| Formula | Space group | System | Functional | Remark | Result | measured |
|---|---|---|---|---|---|---|
| Ba2Hf7O16 | R-3, no. 148 | - | DFT (LDA) | doubtful: it includes the strain energy of another functional's geometry | formation energy -3.87 eV per atom | - |
| NaLaZr2O6 | I-42m, no. 121 | (001) plane strained biaxially by -1.5% | DFT-PBE | - | volume 13.5 Å³ per atom | - |
| B2 NiAl | - | - | DFT-PBEsol | - | elastic constant C44 129.2 GPa; Poisson's ratio (Hill average) 0.305; longitudinal speed of sound in a polycrystal 6.772 km/s; transverse speed of sound in a polycrystal 3.585 km/s; elastic Debye temperature 525.3 K | C44 = 116.8 GPa (single crystal), Poisson's ratio = 0.307 |
| CuCo2Ni | P4/mmm, no. 123 | - | EAM (force field) | - | lowest optical phonon at the zone centre (negative if imaginary) 198.6 cm⁻¹ | - |
| sphalerite ZnSe | - | - | DFT-PBEsol | - | density 5.356 g/cm³; mean distance to the nearest neighbour 2.440 Å; lattice constant a 5.636 Å; mean distance from the Se site to its 4 nearest neighbours 2.440 Å | density = 5.26 g/cm³ (theoretical density), a = 5.671 Å (300 K) |
| Sn3PbSeS3 | Imma | - | DFT-PBEsol | - | volume 24.8 Å³ per atom | - |
| ScInO3 | Cm, no. 8 | - | MACE-MPA-0 (machine-learned potential) | - | bulk modulus 136 GPa | - |
| Mg2HfTiO6 | I4mm, no. 107 | - | RPBE | - | mean electron effective mass 0.49 electron masses | - |
| Sc5AlN6 | C2/m, no. 12 | (001) plane strained biaxially by +1.6% | PET-OMAD-S (machine-learned potential) | - | volume 10.9 Å³ per atom | - |
| KLaZr2O6 | P4/mmm, no. 123 | - | SevenNet-0+D3(BJ) (machine-learned potential) | - | lowest optical phonon at the zone centre (negative if imaginary) -76.92 cm⁻¹ | - |
| NaCl-type MnTe | - | - | DFT-r2SCAN | not the ground state | volume 25.3 Å³ per atom | volume = 26.73 Å³/atom (diffraction) |
| MgZnW2O8 | P2, no. 3 | - | DFT-PBE | - | computed smallest direct gap 3.177 eV | - |
| Hf3TiVN5 | Imm2 | - | DFT-PBE | doubtful | formation energy -1.57 eV per atom | - |
| PbP | - | sheet | DFT-PBEsol | - | mean distance to the nearest neighbour 2.629 Å; height between the outermost atoms 5.891 Å; lattice constant a 4.033 Å; lattice constant b 24.10 Å; mean distance from the Pb site to its 4 nearest neighbours 2.727 Å | - |
| Cd6Sb3As | R-3m | - | DFT-PBEsol | - | density of states within about 0.2 eV of the Fermi level 0.324 states/eV per atom | - |
| KLuS2 | R-3m | at 2 GPa | DFT-PBEsol | - | volume 23.2 Å³ per atom | KLuS2 (R-3m) at ambient pressure: volume = 24.61 Å³/atom (301 K, diffraction) |
| NaGe | Fd-3m, no. 227 | - | DFT-PBE | - | volume 22.1 Å³ per atom | - |
| SnGe2O6 | C2/c, no. 15 | (001)-plane biaxial strain: +1%, cell clamped out of plane | HSE06@PBE | - | computed band gap 3.99 eV | - |
| Fe4SeTe3 | P4mm, no. 99 | under uniaxial strain of -4.5% in the [100] direction, other dimensions fixed | DFT (LDA) | - | net magnetic moment 1.10 μB per atom | - |
| Al5Ga3N8 | P-4, no. 81 | (100) plane strained biaxially by -3.6% | PET-OMat-S (machine-learned potential) | - | volume 10.6 Å³ per atom | - |
| marcasite-type OsP2 | Pnnm | +2% uniaxial strain along [100] | MACE-MPA-0 (machine-learned potential) | - | energy relative to the unstrained cell 5.273 meV/atom; uniaxial stress, positive in tension 5.736 GPa | - |
| A-type Pr2O3 | P-3m1 | -4.5% uniaxial strain along [1-100] | DFT-PBE | - | density of states within about 0.2 eV of the Fermi level 1.895 states/eV per atom; spin polarisation near the Fermi level 100 %; largest spin moment on one atom 1.840 μB; energy relative to the unstrained cell 10.59 meV/atom; uniaxial stress, positive in tension -5.008 GPa | - |
| GaVC2 | P3m1 | - | DFT-PBE | - | formation energy 0.36 eV per atom | - |
| In2GaAlS6 | P-6m2, no. 187 | - | DFT-PBEsol | - | volume 20.6 Å³ per atom | - |